According to r²SCAN, a Sc_Ir center in IrGe4 [P3121, #152] (sublattice concentration 1/6) has an a-axis length of 6.229 Å, a unit-cell parameter c of 8.066 Å, an average distance from the dopant site to its 8 nearest neighbors of 2.804 Å and a change in average atomic volume of 2.881 %.
According to PBEsol, Co4Fe [R-3m, #166] has an a-axis length of 3.933 Å, a unit-cell parameter c of 12.03 Å, a ρ_calc of 9.018 g/cc, a mean nearest-neighbour (NN) spacing of 2.369 Å and a shortest nearest-neighbor distance of 2.347 Å.
At the r²SCAN level, As substituting for O (next to 2 Nb) in R-Nb2O5 [C2/m] (1 in 30) shows an a-axis length of 13.01 Å, a unit cell dimension b of 3.780 Å, a unit-cell parameter c of 4.014 Å, an average distance from the dopant site to its 2 nearest neighbors of 2.135 Å and a change in average atomic volume of 0.497 %.
According to r²SCAN, Ca3NTe [R-3m, #166] has an a-axis length of 6.869 Å and a unit-cell parameter c of 8.418 Å.
According to PBEsol, a Mg_Pb center in PbSe2 [I4/mcm, #140] (sublattice concentration 1/8) has an a-axis length of 6.311 Å, a unit-cell parameter c of 7.703 Å, an average distance from the dopant site to its 8 nearest neighbors of 2.920 Å and a change in average atomic volume of -2.416 %.
According to r²SCAN, MgPb3S4 [R-3m] has an a-axis length of 4.069 Å and a unit-cell parameter c of 40.72 Å.
At the r²SCAN level, GaIn2P3 [Cm, #8] shows an a-axis length of 15.06 Å, a unit cell dimension b of 4.056 Å, a unit-cell parameter c of 9.738 Å and an interaxial angle β in the conventional cell of 105.7 degrees.
According to r²SCAN, a F_O center in PNO [Cc, #9] (sublattice concentration 1/12) has an a-axis length of 6.789 Å, a unit cell dimension b of 6.425 Å, a unit-cell parameter c of 4.841 Å and a change in average atomic volume of 2.335 %.
At the r²SCAN level, a Br_F center in CaSrNF [R3m, #160] (sublattice concentration 1/13) shows an a-axis length of 3.662 Å, a unit-cell parameter c of 18.16 Å, an average distance from the dopant site to its 6 nearest neighbors of 2.893 Å and a change in average atomic volume of 3.075 %.
At the r²SCAN level, GaNiFeNb [I-4m2, #119] shows an a-axis length of 3.880 Å, a unit-cell parameter c of 6.856 Å, a ρ_calc of 8.920 g/cc, a mean nearest-neighbour (NN) spacing of 2.589 Å and a shortest nearest-neighbor distance of 2.589 Å.
According to HSE06, NbAgCs2S4 [Fddd, #70] has an a-axis length of 6.003 Å, a unit cell dimension b of 14.47 Å, a unit-cell parameter c of 25.09 Å, a ρ_calc of 3.626 g/cc, a mean nearest-neighbour (NN) spacing of 2.651 Å and a shortest nearest-neighbor distance of 2.284 Å. As measured, it has a = 5.947, b = 14.09, c = 24.605 Å (diffraction, on the paper's own axes).
At the PBEsol level, a Bi_Hf center (site 3 of 5) in ordered Hf2.5Zr0.5VN4 [P4mm, #99] (x_Bi = 10%) (remark: doubtful) shows an a-axis length of 3.169 Å, a unit-cell parameter c of 17.81 Å, an average distance from the dopant site to its 6 nearest neighbors of 2.295 Å and a change in average atomic volume of 2.982 %.
At the r²SCAN level, TiInAgS3 [Cmcm, #63] shows an a-axis length of 3.495 Å, a unit cell dimension b of 15.31 Å, a unit-cell parameter c of 9.700 Å, a ρ_calc of 4.694 g/cc, a mean nearest-neighbour (NN) spacing of 2.478 Å and a shortest nearest-neighbor distance of 2.428 Å.
At the r²SCAN level, Hg2CuBS4 [C2, #5] shows an a-axis length of 7.777 Å, a unit cell dimension b of 10.19 Å, a unit-cell parameter c of 5.498 Å, a ρ_calc of 6.506 g/cc, a mean nearest-neighbour (NN) spacing of 2.146 Å and a mean nearest-neighbour (NN) separation for sulfur of 1.942 Å.
According to PBEsol, a Sb_Mg center in MgCs3H5 [I4/mcm, #140] (sublattice concentration 1/4) has an a-axis length of 8.199 Å, a unit-cell parameter c of 12.70 Å, an average distance from the dopant site to its 4 nearest neighbors of 1.967 Å and a change in average atomic volume of 2.037 %.
At the r²SCAN level, PdPt3S4 [P42/m] shows an a-axis length of 6.444 Å and a unit-cell parameter c of 6.612 Å.
According to r²SCAN, GaCa5 [P4/mmm, #123] has an a-axis length of 3.787 Å, a unit-cell parameter c of 15.26 Å, a ρ_calc of 2.050 g/cc, a mean nearest-neighbour (NN) spacing of 3.490 Å and a shortest nearest-neighbor distance of 3.193 Å.
According to r²SCAN, a Ti_V center (site 1 of 3) in Cr4V3 [R3m, #160] (sublattice concentration 1/12) has an a-axis length of 4.078 Å, a unit-cell parameter c of 17.68 Å, an average distance from the dopant site to its 14 nearest neighbors of 2.693 Å and a change in average atomic volume of 0.846 %.
According to r²SCAN, TiPtSi [P63mc] has an a-axis length of 4.119 Å and a unit-cell parameter c of 6.271 Å.
According to r²SCAN, a Pd_Cu center in SnHgCuAgTe4 [I-4, #82] (sublattice concentration 1/5) has an a-axis length of 6.406 Å, a unit-cell parameter c of 12.55 Å, an average distance from the dopant site to its 4 nearest neighbors of 2.617 Å and a change in average atomic volume of 0.324 %.
At the r²SCAN level, Rh substituting for Sb in Cu3SbSe4 [I-42m] (1 in 4) shows an a-axis length of 5.610 Å, a unit-cell parameter c of 11.20 Å, an average distance from the dopant site to its 4 nearest neighbors of 2.386 Å and a change in average atomic volume of -2.650 %.
At the r²SCAN level, Al2Co3Mo [P4/mmm, #123] shows an a-axis length of 2.736 Å and a unit-cell parameter c of 9.375 Å.
At the r²SCAN level, AuMn4C2As [P-6m2, #187] shows an a-axis length of 2.989 Å, a unit-cell parameter c of 12.22 Å, a ρ_calc of 9.055 g/cc, a mean nearest-neighbour (NN) spacing of 2.171 Å and a shortest nearest-neighbor distance of 1.997 Å.
At the HSE06 level, V2MnBaK2O8 [P-3m1, #164] shows an a-axis length of 5.721 Å and a unit-cell parameter c of 7.372 Å. Experimentally, it has a = 5.734, c = 7.386 Å (293 K, diffraction).
At the r²SCAN level, In3AuSr2 [Cm, #8] shows an a-axis length of 11.60 Å, a unit cell dimension b of 4.910 Å and a unit-cell parameter c of 7.951 Å.
At the HSE06 level, LaAsO4 [I41/a] shows an a-axis length of 5.182 Å and a unit-cell parameter c of 11.87 Å. Measurements on it find a = 5.169 Å (X-ray diffraction).
At the r2SCAN+D3(BJ) level, a P_Se center (site 1 of 2) in ordered MoS1.5Se0.5 [R3m, #160] (sublattice concentration 1/6) shows an a-axis length of 3.208 Å, a unit-cell parameter c of 73.60 Å, an average distance from the dopant site to its 3 nearest neighbors of 2.399 Å and a change in average atomic volume of -1.308 %.
According to r²SCAN, Cd substituting for Ga in SrCuGa2Al [I-4m2] (1 in 10) has an a-axis length of 4.295 Å, a unit-cell parameter c of 10.89 Å, an average distance from the dopant site to its 5 nearest neighbors of 2.767 Å and a change in average atomic volume of 1.976 %.
At the r²SCAN level, a C_O center in scheelite-type VLuO4 [I41/a, #88] (sublattice concentration 1/16) shows an a-axis length of 5.007 Å, a unit-cell parameter c of 11.01 Å, an average distance from the impurity site to its closest neighbour of 1.876 Å and a change in average atomic volume of 1.694 %.
According to r²SCAN, hexagonal GeO2 has an a-axis length of 4.988 Å and a unit-cell parameter c of 5.675 Å. When GeO2 (P3121) is measured, a = 4.97, c = 5.65 Å (low-quartz structure, hexagonal).
According to r²SCAN, a Zn_Si center in beta-Si3N4 [P63/m, #176] (sublattice concentration 1/12) has an a-axis length of 7.653 Å, a unit-cell parameter c of 2.933 Å, an average distance from the dopant site to its 4 nearest neighbors of 1.914 Å and a change in average atomic volume of 2.994 %.
According to r²SCAN, a K_Sr center in tetragonal ReFeSr2O6 (sublattice concentration 1/6) (remark: doubtful) has an a-axis length of 5.558 Å, a unit-cell parameter c of 7.881 Å, an average distance from the dopant site to its 12 nearest neighbors of 2.817 Å and a change in average atomic volume of -0.289 %.